Relaxed structures from a DFT study of Ta on W's site in WO3 (P21/c)

They can include metastable forms and reference structures, such as a clean host or a free molecule. Learned potentials proposed many of the starting structures, and made any amorphous part.

A periodic cell (O120TaW39, charge +2, atomic moments summing to 0.8 μB), relaxed in r2SCAN with forces of up to 0.11 eV/Å left:
160
Lattice="5.0934 -10.3897 7.7434 -10.3788 -5.1948 -7.7494 5.4774 -10.3897 -7.7316" pbc="T T T"
Ta -3.385 -14.227 -13.32
O -6.291 -11.3 -11.552
O -1.016 -16.57 -11.538
O -3.73 -14.723 -11.536
O 0.017 -18.392 -9.88
O -2.596 -17.994 -9.935
W 1.52 -14.203 -9.927
O -5.265 -13.178 -9.896
O 0.009 -13.177 -9.896
O -2.585 -12.798 -9.938
W -3.753 -14.143 -9.75
O -2.231 -10.203 -9.452
W -1.069 -21.968 -9.386
O -2.244 -20.589 -9.439
W -1.079 -16.806 -9.379
O -4.868 -15.776 -9.362
O 0.438 -15.783 -9.392
O -2.241 -15.408 -9.38
W -1.03 -11.557 -9.39
W -6.384 -11.549 -9.401
O -4.841 -10.578 -9.394
O -7.535 -10.172 -9.434
O 1.551 -19.16 -7.769
O 1.503 -13.971 -7.755
O -3.775 -13.916 -7.788
O -3.738 -8.737 -7.794
O -1.133 -22.389 -7.68
O -1.162 -17.244 -7.677
O -6.454 -11.987 -7.7
O -1.137 -11.986 -7.689
O 4.142 -11.952 -7.663
O -6.461 -6.822 -7.694
O 0.348 -25.144 -7.153
O -0.07 -20.556 -6.071
W 1.475 -19.575 -6.066
O -2.732 -15.779 -6.061
O -0.174 -15.39 -6.125
O 5.154 -15.314 -6.05
W 1.344 -14.441 -6.068
O 0.051 -10.233 -6.071
O -5.361 -10.136 -6.096
W -3.807 -9.109 -6.084
W 1.464 -9.11 -6.07
O 2.621 -20.977 -6.005
O 2.538 -15.8 -6.019
W -3.864 -14.395 -6.05
O -2.638 -10.517 -6.036
O 2.842 -10.455 -6.044
O -7.962 -5.425 -6.034
O -5.377 -4.963 -6.046
O 5.648 -12.634 -5.659
O -2.337 -13.155 -5.574
O 0.35 -12.8 -5.557
O -4.937 -12.736 -5.587
O -4.918 -7.558 -5.604
O 0.362 -7.585 -5.609
O 3.142 -23.506 -5.481
O 0.351 -23.157 -5.496
W -1.163 -22.112 -5.511
O -2.343 -18.379 -5.511
O 2.975 -18.371 -5.526
O 0.36 -17.969 -5.546
W -1.172 -17.014 -5.52
W 4.117 -16.955 -5.521
W 3.972 -11.895 -5.527
W -1.174 -11.781 -5.531
W -6.391 -11.657 -5.549
O -7.611 -8.003 -5.512
O -2.318 -7.954 -5.522
O 2.95 -7.91 -5.498
W -6.494 -6.587 -5.518
W -1.171 -6.539 -5.539
O 2.932 -13.29 -5.411
O -3.884 -14.57 -3.992
O 1.37 -19.808 -3.915
O 1.292 -14.651 -3.911
O 6.616 -14.563 -3.916
O -3.919 -9.402 -3.928
O 1.4 -9.408 -3.932
O -3.913 -4.194 -3.907
O 4.182 -21.668 -3.802
O -1.232 -16.541 -3.829
O 4.074 -16.545 -3.814
O -1.221 -11.384 -3.821
O 4.094 -11.368 -3.847
O -6.462 -11.309 -3.835
O -1.174 -6.152 -3.833
W -3.963 -14.216 -2.273
W 1.333 -19.379 -2.212
W 6.641 -19.351 -2.216
O -0.193 -18.377 -2.168
O 5.107 -18.377 -2.16
O -2.811 -17.985 -2.212
O 2.503 -17.997 -2.212
O 7.797 -17.963 -2.214
W 1.316 -14.2 -2.209
W 6.614 -14.183 -2.201
O -5.478 -13.209 -2.178
O -0.212 -13.191 -2.152
O 2.48 -12.814 -2.228
W -3.932 -8.995 -2.22
W 1.36 -8.983 -2.228
O -0.169 -7.989 -2.17
O -2.768 -7.607 -2.213
O 2.521 -7.589 -2.228
W 1.304 -3.787 -2.214
O -0.225 -2.81 -2.17
O -2.796 -2.398 -2.152
O 5.087 -13.184 -2.148
O -2.82 -12.829 -2.086
O -5.034 -15.814 -1.796
O 8.155 -20.561 -1.689
W 4.006 -16.78 -1.659
O 0.215 -15.781 -1.652
O 5.525 -15.774 -1.664
O -2.479 -15.396 -1.681
O 2.827 -15.403 -1.701
W 4.01 -11.599 -1.659
O -5.024 -10.593 -1.672
O 0.252 -10.571 -1.682
O -2.435 -10.217 -1.715
O 2.837 -10.208 -1.716
W -1.261 -6.401 -1.653
O 0.258 -5.396 -1.662
O -2.43 -5.01 -1.712
O 5.575 -20.954 -1.629
W -1.292 -16.796 -1.65
W -1.248 -11.589 -1.642
O 1.385 -8.7 -0.054
O 6.659 -19.122 -0.032
O 3.926 -17.201 0.047
O -4.123 -14.078 0.004
O 1.307 -13.967 -0.045
O 6.605 -13.942 -0.039
O 3.905 -12.01 0.047
O 1.307 -3.556 -0.049
O -1.291 -11.953 0.079
O -1.348 -6.8 0.054
O 2.404 -15.765 1.715
O 7.693 -15.739 1.708
O 4.998 -15.362 1.658
W 1.224 -14.371 1.663
W 6.519 -14.356 1.663
O 2.394 -10.557 1.681
O -0.253 -10.055 1.676
O 4.981 -10.142 1.671
W 1.393 -9.046 1.661
O 2.372 -5.354 1.71
W 1.216 -3.948 1.66
O 2.783 -13.195 2.199
O 0.26 -12.695 2.17
O 5.452 -12.742 2.161
W 3.897 -11.791 2.202
W -1.167 -11.567 2.203
O 2.798 -7.935 2.2
O 0.182 -7.524 2.162
O 6.436 -14.601 3.824
O 1.206 -9.384 3.812
O 3.838 -11.369 3.907
W 3.796 -11.591 6.074

A periodic cell (O48TaW15, charge +2, net moment 1 μB), relaxed in HSE06 with forces of up to 0.24 eV/Å left:
64
Lattice="0 -10.3897 0 10.5708 0 0.0118 5.0934 -5.1948 7.7434" pbc="T T T"
O 1.141 -8.902 0.051
O 3.824 -6.808 0.058
O 9.326 -6.755 0.095
O 3.981 -1.569 0.053
O 9.202 -1.559 0.069
O 10.738 -9.588 0.604
O 5.014 -5 1.585
O 2.478 -10.623 1.737
W 6.465 -9.034 1.695
O 7.717 -5.33 1.691
W 6.514 -4.017 1.678
W 1.158 -3.811 1.693
O 7.965 -10.442 1.796
O 5.148 -10.251 1.757
O 2.402 -5.36 1.848
O 10.325 -4.936 1.775
O 5.451 -7.554 2.013
O 10.761 -2.204 1.988
O 5.466 -2.437 2.139
W 3.938 -11.805 2.225
W 9.028 -11.835 2.227
Ta 1.473 -9.132 2.18
O 8.054 -7.906 2.174
W 9.245 -6.577 2.248
W 3.844 -6.4 2.179
O 2.79 -2.816 2.169
O 2.909 -8.008 2.288
O 10.748 -7.585 2.278
O 8.017 -2.851 2.322
O 6.493 -9.326 3.816
O 6.407 -4.267 3.756
O 11.717 -4.07 3.838
O 9.268 -11.454 3.911
O 3.891 -11.446 3.924
O 3.983 -6.196 3.89
O 9.114 -6.169 3.937
O 11.663 -9.581 3.967
W 6.397 -3.828 5.443
W 6.566 -9.098 5.537
O 12.901 -7.694 5.546
O 4.919 -13.211 5.6
O 7.58 -12.887 5.556
O 12.924 -12.858 5.645
O 10.22 -7.974 5.628
O 7.62 -7.641 5.609
W 11.846 -3.897 5.568
O 10.233 -13.195 5.722
W 11.684 -8.976 5.739
O 4.938 -8.019 5.676
O 7.896 -10.31 5.913
O 13.175 -5.144 5.903
O 5.297 -10.569 6.007
O 5.299 -5.39 6.018
O 10.545 -5.354 6.02
W 9.191 -11.736 6.103
W 14.398 -11.592 6.128
O 13.169 -10.28 6.089
W 14.498 -6.532 6.085
W 9.06 -6.356 6.107
O 7.834 -5.03 6.091
O 10.543 -10.559 6.203
O 11.752 -14.085 7.718
O 6.444 -8.869 7.721
O 11.746 -8.732 7.711

A periodic cell (O48TaW15, charge +1), relaxed in HSE06 with forces of up to 0.35 eV/Å left:
64
Lattice="0 -10.3897 0 10.5708 0 0.0118 5.0934 -5.1948 7.7434" pbc="T T T"
O 9.186 -6.763 0.011
O 9.221 -1.598 0.03
O 3.945 -6.785 0.085
O 0.825 -7.906 0.676
O 2.505 -10.592 1.486
W 6.569 -9.227 1.649
O 10.341 -5.02 1.636
W 1.276 -4.05 1.648
W 6.459 -3.856 1.637
O 10.296 -10.291 1.729
O 5.06 -10.206 1.681
O 7.69 -5.348 1.707
O 5.084 -4.981 1.665
O 7.728 -10.597 1.785
O 2.486 -5.389 1.805
Ta 11.836 -9.295 1.986
O 10.828 -7.488 1.964
O 8.097 -7.992 2.137
O 5.529 -7.581 2.091
W 9.045 -6.479 2.114
O 8.054 -2.821 2.134
O 10.746 -2.462 2.125
O 5.462 -2.357 2.104
W 9.248 -11.829 2.232
W 3.864 -11.744 2.159
W 3.981 -6.639 2.248
O 2.786 -2.774 2.157
O 2.891 -8.028 2.352
O 6.481 -4.208 3.749
O 6.468 -9.368 3.821
O 9.218 -6.235 3.832
O 11.74 -4.195 3.825
O 9.192 -11.521 3.944
O 3.847 -11.367 3.859
O 11.721 -9.453 3.892
O 4.06 -6.184 3.943
W 6.431 -3.849 5.429
O 12.929 -12.857 5.53
W 6.493 -9.028 5.525
O 7.672 -7.671 5.533
O 12.945 -7.658 5.542
W 11.76 -3.829 5.527
O 4.957 -13.191 5.571
W 11.752 -8.966 5.637
O 4.996 -7.959 5.649
O 10.252 -7.975 5.577
O 10.242 -13.193 5.656
O 7.6 -12.927 5.695
O 5.285 -10.565 6.005
O 7.894 -10.326 5.961
O 13.176 -10.269 6.004
O 10.585 -5.377 6.003
O 7.871 -5.078 6.026
O 13.218 -5.097 5.958
W 9.153 -11.641 6.121
W 14.4 -11.608 6.051
O 10.574 -10.556 6.103
W 9.117 -6.407 6.053
W 14.475 -6.401 6.093
O 5.355 -5.287 6.195
O 11.767 -14.082 7.682
O 6.506 -8.879 7.691
O 11.707 -8.752 7.655
O 9.106 -6.823 7.736

A periodic cell (O48TaW15, charge -1), relaxed in HSE06 with forces of up to 0.37 eV/Å left:
64
Lattice="0 -10.3897 0 10.5708 0 0.0118 5.0934 -5.1948 7.7434" pbc="T T T"
O 3.973 -6.771 0.041
O 9.239 -6.775 0.042
O 3.977 -1.606 0.032
O 9.25 -1.605 0.038
Ta 1.249 -9.153 1.633
O 2.491 -10.595 1.693
O 7.721 -10.539 1.748
O 5.054 -10.204 1.716
O 10.277 -10.241 1.693
W 6.533 -9.191 1.665
O 2.454 -5.349 1.731
O 7.743 -5.305 1.738
O 5.065 -4.999 1.716
O 10.336 -5.005 1.712
W 1.253 -3.995 1.661
W 6.536 -3.935 1.676
O 5.461 -7.588 2.148
O 5.435 -2.386 2.131
W 3.879 -11.771 2.21
W 9.251 -11.755 2.217
O 2.8 -7.938 2.173
O 8.028 -7.943 2.172
O 10.7 -7.548 2.154
W 3.95 -6.577 2.211
W 9.19 -6.576 2.217
O 2.764 -2.796 2.19
O 8.041 -2.728 2.165
O 10.738 -2.423 2.166
O 6.485 -9.377 3.839
O 11.768 -4.197 3.85
O 3.876 -11.397 3.918
O 9.203 -11.4 3.928
O 11.771 -9.394 3.853
O 3.906 -6.2 3.917
O 9.159 -6.202 3.924
O 6.489 -4.163 3.853
W 6.454 -9.003 5.542
W 11.738 -8.998 5.547
O 4.923 -13.168 5.571
O 10.227 -13.187 5.612
O 7.639 -12.817 5.556
O 12.905 -12.837 5.584
O 4.94 -7.996 5.596
O 10.222 -7.989 5.588
O 7.624 -7.647 5.58
O 12.913 -7.641 5.573
W 6.454 -3.78 5.574
W 11.74 -3.812 5.552
O 5.323 -10.571 6.04
O 7.922 -10.255 6.013
O 13.203 -10.254 6.022
O 5.316 -5.384 6.026
O 10.612 -5.381 6.044
O 7.928 -5.068 6.004
O 13.204 -5.062 6.023
W 9.135 -11.604 6.082
W 14.415 -11.603 6.086
O 10.61 -10.569 6.053
W 9.13 -6.408 6.08
W 14.419 -6.411 6.086
O 6.417 -13.988 7.604
O 11.7 -14.015 7.702
O 6.42 -8.815 7.701
O 11.697 -8.796 7.706

A periodic cell (O48TaW15, net moment 1 μB), relaxed in HSE06 with forces of up to 0.36 eV/Å left:
64
Lattice="0 -10.3897 0 10.5708 0 0.0118 5.0934 -5.1948 7.7434" pbc="T T T"
O 3.946 -6.781 0.041
O 9.215 -6.755 0.04
O 3.972 -1.591 0.029
O 9.25 -1.587 0.036
O 2.481 -10.572 1.657
O 5.044 -10.201 1.71
O 10.263 -10.232 1.718
W 6.53 -9.195 1.663
O 2.461 -5.341 1.737
O 7.741 -5.316 1.711
O 5.067 -4.992 1.68
O 10.334 -5.003 1.705
W 1.25 -3.998 1.657
W 6.534 -3.947 1.657
O 7.71 -10.547 1.755
Ta 1.232 -9.2 1.873
O 5.465 -7.58 2.13
O 10.714 -7.546 2.055
O 5.438 -2.387 2.113
W 3.899 -11.777 2.201
W 9.234 -11.775 2.22
O 2.799 -7.939 2.234
O 8.034 -7.949 2.172
W 3.949 -6.578 2.217
W 9.171 -6.567 2.198
O 2.761 -2.774 2.175
O 8.03 -2.749 2.161
O 10.729 -2.422 2.157
O 6.475 -9.367 3.834
O 6.467 -4.181 3.796
O 11.764 -4.19 3.843
O 3.888 -11.412 3.911
O 9.203 -11.412 3.925
O 11.749 -9.423 3.883
O 3.939 -6.179 3.917
O 9.172 -6.212 3.909
O 7.646 -12.839 5.516
W 6.454 -9.003 5.537
W 6.473 -3.804 5.499
W 11.75 -3.811 5.543
O 10.241 -13.177 5.619
O 12.931 -12.845 5.57
W 11.734 -8.984 5.603
O 4.936 -7.989 5.601
O 10.219 -7.983 5.602
O 7.623 -7.637 5.576
O 12.907 -7.641 5.565
O 4.97 -13.185 5.66
O 5.311 -10.566 6.032
O 7.91 -10.266 5.998
O 13.197 -10.249 6.024
O 5.328 -5.364 6.037
O 10.59 -5.374 6.034
O 13.198 -5.074 6.01
O 7.902 -5.047 6.029
W 9.131 -11.609 6.082
W 14.405 -11.596 6.081
O 10.598 -10.56 6.077
W 9.12 -6.406 6.076
W 14.438 -6.401 6.082
O 6.527 -14.001 7.653
O 11.708 -14.027 7.697
O 6.422 -8.821 7.695
O 11.707 -8.779 7.684

A periodic cell (O48TaW15, charge +3), relaxed in HSE06 with forces of up to 0.19 eV/Å left:
64
Lattice="0 -10.3897 0 10.5708 0 0.0118 5.0934 -5.1948 7.7434" pbc="T T T"
O 3.69 -6.862 0.047
O 6.715 -3.444 0.016
O 3.925 -1.577 0.044
O 9.327 -6.841 0.072
O 9.182 -1.478 0.089
O 0.47 -9.349 0.525
O 5.062 -5.054 1.48
O 2.428 -10.608 1.73
O 5.124 -10.302 1.712
W 6.439 -9.087 1.663
O 7.767 -5.317 1.674
O 10.375 -5.046 1.714
W 6.505 -4.036 1.706
W 1.145 -3.844 1.672
O 7.946 -10.425 1.834
O 5.41 -7.601 1.943
O 2.441 -5.365 1.87
O 10.698 -2.279 1.952
O 5.396 -2.496 2.149
W 3.902 -11.814 2.227
W 9.008 -11.834 2.249
O 7.989 -7.89 2.177
O 10.688 -7.793 2.174
W 9.209 -6.609 2.194
W 3.874 -6.407 2.197
O 2.734 -2.802 2.188
Ta 12.104 -9.13 2.43
O 7.963 -2.817 2.412
O 2.924 -7.995 2.57
O 6.36 -4.37 3.692
O 6.409 -9.312 3.8
O 11.648 -4.076 3.819
O 3.869 -11.423 3.92
O 9.34 -11.41 3.902
O 9.183 -6.218 3.888
O 4.103 -6.098 3.873
O 11.674 -9.684 4.11
O 7.629 -12.912 5.386
W 6.43 -3.816 5.352
W 6.506 -9.058 5.515
O 12.932 -7.705 5.547
W 11.787 -3.855 5.541
O 4.98 -13.183 5.574
O 12.95 -12.883 5.592
O 7.637 -7.652 5.557
O 10.256 -13.14 5.734
O 10.245 -7.955 5.662
O 4.953 -7.949 5.694
O 7.845 -10.331 5.867
W 11.717 -8.941 5.864
O 13.142 -5.159 5.858
O 5.248 -10.532 6.017
O 10.501 -5.334 6.028
W 9.154 -11.671 6.128
W 14.386 -11.601 6.121
W 9.054 -6.377 6.102
W 14.486 -6.438 6.108
O 5.289 -5.305 6.089
O 7.798 -5.033 6.074
O 13.134 -10.313 6.179
O 10.484 -10.513 6.343
O 6.522 -14.069 7.691
O 11.772 -14.122 7.696
O 6.476 -8.88 7.709

A periodic cell (O48TaW15, charge +3, net moment 2 μB), relaxed in HSE06 with forces of up to 0.13 eV/Å left:
64
Lattice="0 -10.3897 0 10.5708 0 0.0118 5.0934 -5.1948 7.7434" pbc="T T T"
O 6.69 -3.418 0.02
O 3.985 -1.552 0.044
O 0.869 -8.824 0.119
O 3.76 -6.863 0.06
O 9.411 -6.812 0.077
O 9.207 -1.516 0.068
O 10.481 -9.46 0.468
O 5.05 -5.003 1.52
O 7.759 -5.324 1.645
O 2.356 -10.591 1.669
O 5.097 -10.242 1.746
W 6.441 -9.044 1.664
W 6.551 -4.037 1.698
W 1.151 -3.815 1.671
O 7.937 -10.445 1.798
O 10.374 -5.036 1.771
O 2.432 -5.387 1.856
O 10.702 -2.274 1.945
O 5.478 -7.542 1.954
O 8.048 -7.903 2.109
O 2.738 -2.798 2.12
W 3.92 -11.798 2.202
W 9.005 -11.824 2.235
W 9.281 -6.626 2.219
W 3.886 -6.367 2.187
O 5.389 -2.462 2.195
O 10.735 -7.779 2.311
O 7.965 -2.819 2.405
Ta 12.165 -9.109 2.454
O 3.026 -8.033 2.51
O 6.412 -4.371 3.695
O 6.49 -9.296 3.784
O 11.715 -4.057 3.817
O 3.799 -11.408 3.897
O 9.338 -11.401 3.885
O 9.125 -6.218 3.9
O 4.073 -6.11 3.882
O 11.776 -9.7 4.131
W 6.438 -3.837 5.351
O 4.994 -13.195 5.549
O 7.638 -12.927 5.456
W 6.569 -9.108 5.511
W 11.85 -3.9 5.546
O 12.967 -12.878 5.639
O 10.26 -7.949 5.637
O 7.65 -7.659 5.605
O 12.942 -7.7 5.56
O 10.277 -13.141 5.716
O 4.973 -7.974 5.67
O 5.267 -10.542 5.94
O 7.874 -10.347 5.869
W 11.707 -8.939 5.863
O 13.164 -5.16 5.868
O 5.304 -5.334 6.042
O 10.506 -5.322 5.977
W 9.205 -11.723 6.127
W 14.387 -11.589 6.121
W 14.524 -6.508 6.084
W 9.041 -6.35 6.099
O 7.799 -5.029 6.115
O 13.162 -10.298 6.236
O 10.507 -10.511 6.313
O 11.746 -14.126 7.687
O 6.444 -8.914 7.699

A periodic cell (O48TaW15, charge +1, net moment 2 μB), relaxed in HSE06 with forces of up to 0.16 eV/Å left:
64
Lattice="0 -10.3897 0 10.5708 0 0.0118 5.0934 -5.1948 7.7434" pbc="T T T"
O 3.964 -1.601 0.047
O 3.925 -6.82 0.06
O 9.173 -6.729 0.066
O 9.235 -1.575 0.065
O 5.053 -5.02 1.627
O 2.495 -10.571 1.682
O 5.063 -10.222 1.715
O 10.302 -10.178 1.681
W 6.524 -9.196 1.685
O 10.357 -5.031 1.698
W 1.265 -4.03 1.672
W 6.464 -3.937 1.66
O 7.705 -10.613 1.812
O 2.473 -5.378 1.766
O 7.784 -5.226 1.801
Ta 1.302 -9.1 1.908
O 10.729 -7.537 2.033
O 5.484 -7.595 2.123
O 10.634 -2.471 2.15
O 5.457 -2.396 2.097
W 3.858 -11.762 2.203
W 9.33 -11.608 2.221
O 8.044 -7.952 2.172
W 3.975 -6.571 2.233
W 9.164 -6.556 2.207
O 2.738 -2.775 2.199
O 7.98 -2.699 2.239
O 2.845 -7.965 2.314
O 6.474 -9.372 3.846
O 6.402 -4.186 3.808
O 11.753 -4.196 3.841
O 3.906 -11.429 3.908
O 9.288 -11.334 3.934
O 11.721 -9.424 3.872
O 3.995 -6.165 3.92
O 9.204 -6.24 3.917
O 7.672 -12.85 5.473
W 6.489 -3.807 5.509
W 11.764 -3.826 5.544
O 10.26 -13.178 5.644
O 12.947 -12.865 5.571
W 6.468 -9.014 5.551
W 11.747 -8.997 5.617
O 4.951 -7.985 5.635
O 10.232 -7.99 5.632
O 7.636 -7.653 5.583
O 12.918 -7.661 5.571
O 4.986 -13.175 5.718
O 7.902 -10.29 6.014
O 13.187 -10.268 5.989
O 7.901 -5.064 6.015
O 13.194 -5.097 5.995
W 9.142 -11.623 6.11
W 14.412 -11.609 6.105
O 5.298 -10.56 6.058
O 10.594 -10.562 6.126
W 9.132 -6.42 6.095
W 14.454 -6.41 6.111
O 5.324 -5.354 6.087
O 10.585 -5.373 6.054
O 11.746 -14.063 7.726
O 6.583 -13.974 7.672
O 6.452 -8.834 7.722
O 11.73 -8.798 7.69

A periodic cell (O48TaW15, charge +2, net moment 1 μB), relaxed in DD-RSH-CAM with forces of up to 0.15 eV/Å left:
64
Lattice="0 -10.3897 0 10.5708 0 0.0118 5.0934 -5.1948 7.7434" pbc="T T T"
O 3.823 -6.752 0.05
O 1.195 -8.944 0.053
O 9.33 -6.679 0.088
O 3.978 -1.487 0.05
O 9.197 -1.514 0.059
O 10.82 -9.639 0.586
O 5.057 -5.05 1.61
W 6.448 -9.037 1.699
O 7.747 -5.291 1.746
W 6.514 -4.019 1.676
W 1.14 -3.8 1.702
O 2.509 -10.589 1.804
O 8.01 -10.413 1.833
O 5.185 -10.292 1.819
O 10.354 -4.957 1.835
O 2.43 -5.325 1.901
O 10.729 -2.221 1.949
O 5.418 -7.603 1.969
O 8.025 -7.877 2.106
O 2.755 -2.782 2.121
O 5.418 -2.483 2.078
W 3.929 -11.809 2.224
W 9.012 -11.828 2.224
Ta 1.469 -9.102 2.177
O 2.882 -7.97 2.238
O 10.707 -7.618 2.223
W 9.228 -6.583 2.241
W 3.833 -6.382 2.183
O 7.963 -2.802 2.291
O 6.504 -9.258 3.826
O 6.385 -4.21 3.761
O 3.892 -11.526 3.921
O 9.273 -11.509 3.902
O 9.107 -6.251 3.929
O 3.998 -6.242 3.884
O 11.721 -3.996 3.854
O 11.658 -9.505 3.965
W 6.407 -3.819 5.443
W 6.578 -9.114 5.544
O 7.638 -12.943 5.578
O 12.953 -7.748 5.589
W 11.859 -3.911 5.578
O 4.985 -13.151 5.652
O 12.979 -12.923 5.712
W 11.694 -8.974 5.741
O 4.998 -7.956 5.722
O 10.28 -7.92 5.677
O 7.678 -7.708 5.677
O 10.287 -13.144 5.775
O 7.838 -10.372 5.869
O 13.115 -5.204 5.855
O 5.234 -10.507 5.958
O 13.113 -10.341 6.037
O 5.232 -5.322 5.999
O 10.482 -5.3 5.969
O 7.774 -5.096 6.028
W 9.2 -11.741 6.102
W 14.393 -11.589 6.126
W 14.507 -6.529 6.088
W 9.053 -6.355 6.105
O 10.487 -10.508 6.157
O 11.737 -14.164 7.729
O 6.428 -8.934 7.74
O 11.76 -8.797 7.715

A periodic cell (O48TaW15, charge +1), relaxed in DD-RSH-CAM with forces of up to 0.34 eV/Å left:
64
Lattice="0 -10.3897 0 10.5708 0 0.0118 5.0934 -5.1948 7.7434" pbc="T T T"
O 9.222 -1.527 0.022
O 3.942 -6.716 0.076
O 0.769 -7.958 0.674
O 2.545 -10.543 1.532
W 6.46 -3.858 1.638
O 5.103 -10.244 1.73
W 6.573 -9.234 1.653
O 10.388 -5.062 1.691
O 5.13 -5.017 1.702
W 1.285 -4.057 1.654
O 7.769 -10.552 1.846
O 10.342 -10.332 1.776
O 7.734 -5.299 1.759
O 10.775 -7.539 1.938
O 2.526 -5.348 1.859
Ta 11.838 -9.285 2.005
O 5.488 -7.618 2.042
O 5.417 -2.395 2.043
O 8.055 -7.945 2.079
W 9.045 -6.475 2.116
O 8.015 -2.772 2.081
O 2.747 -2.733 2.103
O 10.705 -2.502 2.072
W 9.249 -11.836 2.231
W 3.857 -11.743 2.152
W 3.983 -6.638 2.241
O 2.856 -7.981 2.308
O 6.479 -4.132 3.746
O 3.844 -11.431 3.848
O 6.461 -9.298 3.831
O 9.214 -6.304 3.828
O 11.74 -4.122 3.836
O 9.204 -11.593 3.938
O 11.715 -9.38 3.898
O 4.078 -6.246 3.933
W 6.435 -3.835 5.424
W 6.497 -9.032 5.531
W 11.764 -3.832 5.535
O 5.006 -13.14 5.601
O 12.978 -12.915 5.592
W 11.759 -8.964 5.649
O 10.308 -7.928 5.628
O 7.722 -7.732 5.586
O 12.995 -7.715 5.595
O 10.296 -13.149 5.712
O 7.646 -12.982 5.747
O 5.051 -7.913 5.701
O 7.843 -10.384 5.906
O 13.123 -10.328 5.949
O 13.179 -5.151 5.901
O 5.231 -10.518 5.961
W 9.112 -6.404 6.046
O 10.533 -5.333 5.955
O 7.821 -5.134 5.961
W 9.149 -11.637 6.117
W 14.396 -11.604 6.05
O 10.518 -10.512 6.059
W 14.475 -6.398 6.09
O 5.31 -5.241 6.152
O 11.768 -14.161 7.69
O 14.291 -11.885 7.749
O 6.506 -8.956 7.7
O 11.713 -8.826 7.657
O 9.101 -6.75 7.727

A periodic cell (O48TaW15, charge -1), relaxed in DD-RSH-CAM with forces of up to 0.18 eV/Å left:
64
Lattice="0 -10.3897 0 10.5708 0 0.0118 5.0934 -5.1948 7.7434" pbc="T T T"
O 3.978 -6.695 0.035
O 9.238 -6.698 0.037
O 3.977 -1.532 0.026
O 9.251 -1.532 0.031
Ta 1.254 -9.151 1.638
O 2.546 -10.537 1.746
O 10.322 -10.282 1.74
W 6.538 -9.194 1.671
W 1.256 -3.998 1.667
W 6.54 -3.932 1.682
O 7.768 -10.484 1.808
O 5.107 -10.247 1.763
O 2.5 -5.296 1.787
O 7.788 -5.249 1.793
O 5.114 -5.034 1.762
O 10.385 -5.048 1.759
O 2.76 -7.883 2.111
O 7.98 -7.889 2.117
O 5.418 -7.627 2.098
O 10.648 -7.589 2.1
O 2.72 -2.745 2.137
O 7.998 -2.676 2.108
O 10.692 -2.465 2.117
O 5.394 -2.422 2.083
W 3.875 -11.768 2.209
W 9.251 -11.756 2.217
W 3.952 -6.574 2.209
W 9.178 -6.572 2.216
O 6.478 -9.307 3.846
O 3.883 -11.47 3.914
O 9.208 -11.474 3.924
O 11.762 -9.322 3.856
O 3.914 -6.273 3.912
O 9.163 -6.273 3.92
O 6.482 -4.097 3.861
O 11.762 -4.126 3.856
W 6.458 -9.004 5.545
W 11.741 -8.999 5.547
O 4.969 -13.128 5.623
O 7.685 -12.872 5.612
O 12.951 -12.892 5.641
O 4.987 -7.956 5.648
O 10.269 -7.949 5.637
O 7.669 -7.701 5.636
O 12.957 -7.695 5.626
W 6.457 -3.781 5.577
W 11.745 -3.814 5.555
O 10.275 -13.146 5.664
O 7.881 -5.122 5.948
O 5.271 -10.529 5.995
O 10.561 -10.528 6.005
O 7.875 -10.31 5.958
O 13.155 -10.309 5.966
O 5.264 -5.342 5.978
O 10.562 -5.339 5.997
O 13.155 -5.118 5.968
W 9.131 -11.602 6.075
W 14.408 -11.601 6.08
W 9.124 -6.406 6.074
W 14.414 -6.41 6.079
O 6.42 -14.064 7.604
O 11.7 -14.091 7.708
O 6.419 -8.89 7.707
O 11.696 -8.868 7.712

A periodic cell (O48TaW15, net moment 1 μB), relaxed in DD-RSH-CAM with forces of up to 0.21 eV/Å left:
64
Lattice="0 -10.3897 0 10.5708 0 0.0118 5.0934 -5.1948 7.7434" pbc="T T T"
O 3.941 -6.715 0.032
O 9.218 -6.681 0.03
O 3.974 -1.524 0.015
O 9.251 -1.515 0.028
O 2.531 -10.522 1.699
W 6.535 -9.2 1.664
O 5.116 -5.033 1.721
W 1.255 -4.003 1.66
W 6.536 -3.947 1.67
O 7.754 -10.499 1.811
O 10.312 -10.275 1.762
O 5.092 -10.243 1.753
O 2.506 -5.292 1.793
O 7.783 -5.267 1.767
O 10.384 -5.048 1.752
Ta 11.806 -9.196 1.923
O 10.659 -7.591 2.007
O 7.99 -7.899 2.113
O 5.419 -7.621 2.078
O 2.715 -2.723 2.118
O 7.986 -2.699 2.112
O 10.681 -2.466 2.103
O 5.391 -2.429 2.052
W 3.893 -11.777 2.195
W 9.232 -11.778 2.218
O 2.758 -7.889 2.185
W 3.949 -6.579 2.213
W 9.168 -6.57 2.195
O 6.468 -9.296 3.841
O 6.46 -4.108 3.805
O 3.89 -11.483 3.901
O 9.212 -11.482 3.919
O 11.746 -9.353 3.888
O 9.173 -6.285 3.901
O 3.952 -6.248 3.911
O 11.76 -4.118 3.85
W 6.458 -9.004 5.54
W 6.477 -3.797 5.508
W 11.754 -3.811 5.547
O 7.697 -12.89 5.56
O 12.977 -12.9 5.624
W 11.739 -8.983 5.631
O 7.671 -7.692 5.626
O 12.95 -7.697 5.62
O 5.017 -13.138 5.705
O 10.293 -13.132 5.67
O 4.986 -7.945 5.653
O 10.273 -7.943 5.653
O 7.864 -10.319 5.945
O 5.259 -10.524 5.981
O 10.547 -10.517 6.035
O 13.147 -10.304 5.964
O 5.276 -5.316 5.997
O 10.535 -5.329 5.983
O 7.852 -5.102 5.978
O 13.151 -5.131 5.952
W 9.127 -11.605 6.078
W 14.4 -11.595 6.076
W 9.114 -6.403 6.069
W 14.435 -6.398 6.078
O 11.71 -14.103 7.702
O 6.509 -14.037 7.663
O 6.422 -8.897 7.701
O 11.715 -8.852 7.689
